{"formula": "Mo3Nb2Ti", "sg": "Cmm2, #35", "case": "+1.2% biaxial strain in the (100) plane", "xc": "HSE06", "volume [Å³ per atom]": 16.6}
{"formula": "Pt8Co", "sg": "I4/mmm, #139", "xc": "HSE06", "remark": "doubtful", "volume [Å³ per atom]": 14.9}
{"formula": "Ti5WC6", "sg": "P-6m2, #187", "xc": "PBEsol", "volume [Å³ per atom]": 10.4}
{"formula": "Cu2Si", "sg": "Immm, #71", "xc": "r2SCAN", "volume [Å³ per atom]": 11.9}
{"formula": "B2PAs", "sg": "Pmc21, #26", "case": "+2.4% biaxial strain in the (001) plane", "xc": "r2SCAN", "volume [Å³ per atom]": 13.2}
{"formula": "PtPd2Cu", "sg": "P4/mmm", "xc": "PET-MAD-S 1.6 (machine-learned potential)", "volume [Å³ per atom]": 14.2}
{"formula": "ZrYB4", "sg": "P6/mmm, #191", "xc": "r2SCAN", "volume [Å³ per atom]": 11.1}
{"formula": "Al4InN2As3", "sg": "R3m, #160", "xc": "HSE06", "volume [Å³ per atom]": 18.5}
{"formula": "SnCaP2", "sg": "I-42d, #122", "xc": "LDA", "volume [Å³ per atom]": 25.2}
{"formula": "Ni2AuLa2", "sg": "Immm, #71", "xc": "HSE06", "volume [Å³ per atom]": 21.2}
{"formula": "ZrGeO4", "sg": "I41/amd, #141", "case": "-0.5% biaxial strain in the (001) plane", "xc": "PBEsol", "volume [Å³ per atom]": 11.7, "lab value": "unstrained ZrGeO4 (I41/a): volume = 10.41 Å³/atom (diffraction)"}
{"formula": "MnPtCu2", "sg": "I4/mmm", "case": "+4.5% uniaxial strain along [110]", "xc": "PET-OMat-S (machine-learned potential)", "volume [Å³ per atom]": 13.6}